In the lab, Ca3Fe2O12Si3 (Ia-3d) shows a = 12.048 Å (298 K, X-ray powder diffraction). Ca3Fe2O12Si3 in Ia-3d was studied in HSEsol, where its lattice parameter along the a axis equals 11.969 Å.
scheelite-type hafnium germanate was studied in vdW-DF2, where its E_form equals -2.75 eV per atom.
In experiments on ZnS (F-43m), the formation enthalpy is -205.2 kJ/mol (cubic, 298 K). Within revPBE+D3, zinc-blende ZnS is found to have an E_form of -0.80 eV per atom.
Experiment gives AgY (Pm-3m) a volume of 23.52 Å³/atom (diffraction). AgY in Pm-3m was studied in PBE0, where its atomic volume equals 24.2 Å³ per atom.
Experiment gives LiB3O5 (Pna21) a formation enthalpy of -2335.9 kJ/mol (orthorhombic, 298 K). LBO (LBO) was studied in r2SCAN+D3, where its E_form equals -2.60 eV per atom.
In the lab, B6O (R-3m) shows a shear modulus of 204 GPa and a Young's modulus of 484 GPa (polycrystal, 99% dense, pulse-echo ultrasound). α-hexaboron monoxide was studied in HSE, where its isotropic modulus of rigidity equals 222 GPa, its Young's modulus (isotropic average) equals 510 GPa, its isotropic Poisson ratio ν equals 0.148, its single-crystal elastic constant C11 equals 626 GPa, its single-crystal elastic constant C12 equals 132 GPa and its single-crystal elastic constant C13 equals 50.1 GPa.
In the lab, K2Te (Fm-3m) shows a volume of 45.15 Å³/atom (diffraction). dipotassium telluride (K2Te) in Fm-3m was studied in revTPSS, where its atomic volume equals 46.5 Å³ per atom.
In experiments on RbMnF3 (Pm-3m), the electronic permittivity is 2.09 (single crystal, infrared reflectivity at room temperature). perovskite RbMnF3 in Pm-3m (on the r2SCAN+U structure) was studied in r2SCAN+U with independent particles and G0W0's gap, where its clamped-ion dielectric permittivity ε(∞) equals 2.19.
Ru2Si2U in I4/mmm was studied in rev-vdW-DF2, where its E_form equals -0.63 eV per atom.
Measurements on Cs3Sb2I9 (P-3m1) find a = 8.46, c = 10.398 Å (X-ray diffraction). 2D layered perovskite caesium antimony iodide was studied in HSE, where its lattice parameter along the a axis equals 8.629 Å and its unit-cell parameter c equals 10.470 Å.
B1 lanthanum monosulphide was studied in BEEF-vdW (remark: the same as its TO mode, since it is a metal in this method), where its ωLO(q → 0) equals 248 cm-1.
GdRu2 in P63/mmc was studied in PBE0, where its Gd spin moment equals 7.26 Bohr magnetons and its Ru spin moment equals 1.06 Bohr magnetons.